| crystal | space group | case | method | remark | ionisation energy [eV] | measured |
|---|---|---|---|---|---|---|
| thallium(I) oxide | R-3m | 2D slab, 1 layer | DFT-LDA | - | 5.12 | - |
| GeSiO4 | P-421m | (100) surface, 8.6 Å film | PBE0@PBE | - | 10.20 | - |
| Hg2AsI (11-20) | R3m | 9.0 Å film | DFT-LDA | - | 5.41 | - |
| ordered GaSe0.5S0.5 | P3m1 | 2D slab, 2 layers | PBE+D3(BJ) | doubtful | 5.95 | - |
| Bi2Sb4TeSe8 | - | sheet | DFT (PBEsol) | - | 5.51 | - |
| GaIn3P2As2 (010) | Cm | 10.4 Å film | DFT (PBE) | - | 5.09 | - |
| PbBrI | R3m | 2D slab, 1 layer | rSCAN | doubtful | 6.86 | - |
| chalcostibite copper antimony disulfide (100) | - | 12.0 Å film | r2SCAN meta-GGA | - | 5.10 | CuSbS2 (Pnma): ionisation energy 4.98 eV (thermally treated, after in vacuo surface cleaning, residual Na and oxide, XPS) |
| ordered Sn0.5Si0.5O2 (010) | P2_1/c | 4.6 Å film | HSE06@PBE | - | 9.32 | - |
| MgZn3S2Se2 | P3m1 | (11-20) surface, 3.9 Å film | DFT (PBEsol) | - | 6.27 | - |
| sphalerite (zinc sulfide) | - | (110) face, 5.7 Å film | r2SCAN meta-GGA | - | 6.23 | ionisation energy 7.5 eV ((110) face, photoemission) |
| In6TeS5 | - | 2D slab | HSEsol | doubtful | 6.89 | - |